Simulation summary

Q: What does DFT-HSE06 give for AsMg2P7 (P1, no. 1) ((001) in-plane biaxial strain of +2%)?
A: The volume is 21 Å³/atom.

Q: What does Tersoff (force field) give for orthorhombic tridymite (O2Si) (C2221, no. 20) (uniaxially strained by +1.6% along [100])?
A: The volume is 16 Å³/atom.
Experiment gives unstrained O2Si (C2221) a volume of 15.08 Å³/atom (diffraction).

Task: estimate the LAK result for ScAl2N3 (Immm).
Answer: volume 10 Å³/atom

Task: estimate the HISS result for HfMoGe (Pnma) (+1.5% biaxial strain in the (100) plane).
Answer: volume 17 Å³/atom

Task: estimate the vdW-DF2 result for HfCo2ZnGe2 (P-3m1).
Answer: volume 15 Å³/atom

Task: estimate the PET-OMat-S (machine-learned potential) result for La2Ag2SiSn (P3m1).
Answer: volume 25 Å³/atom

Task: estimate the DFT-r2SCAN result for CaMnSe2 (R-3m, no. 166) (remark: not the ground state).
Answer: volume 23 Å³/atom

Task: estimate the DFT-PBEsol result for Ag3AuSe2 (R32, no. 155) (uniaxially strained by +2% along [11-20]).
Answer: volume 21 Å³/atom
In experiments on unstrained Ag3AuSe2 (I4132), the volume is 20.62 Å³/atom (diffraction).

Task: estimate the DFT-HSE06 result for CaGeLi2S2Se2 (Fmm2, no. 42).
Answer: volume 21 Å³/atom

Q: What does DFT-PBEsol give for Bi4CdGa4Te (R3m, no. 160) ((11-20) in-plane biaxial strain of +1.5%)?
A: The volume is 33 Å³/atom.

Q: What does MACE-MPA-0 (machine-learned potential) give for Ag2AlInPt2Ti2 (P-4m2, no. 115)?
A: The volume is 17 Å³/atom.

Q: What does DFT-PBEsol give for Cu3S2TaTe2 (Cmm2, no. 35) (under 2 GPa)?
A: The volume is 22 Å³/atom.

Q: What does DFT (LDA) give for HfSTe (P3m1, no. 156)?
A: The volume is 25 Å³/atom.

Q: What does PET-OMat-S (machine-learned potential) give for AuGeLa (P-6m2, no. 187)?
A: The volume is 24 Å³/atom.
Experimentally, AuGeLa (P63mc) has a volume of 23.45 Å³/atom (diffraction).

Q: What does AM05 give for TeV2 (I4/mmm, no. 139)?
A: The volume is 16 Å³/atom.

Q: What does DFT-PBEsol give for CdK2S3SiTe (Cm, no. 8)?
A: The volume is 28 Å³/atom.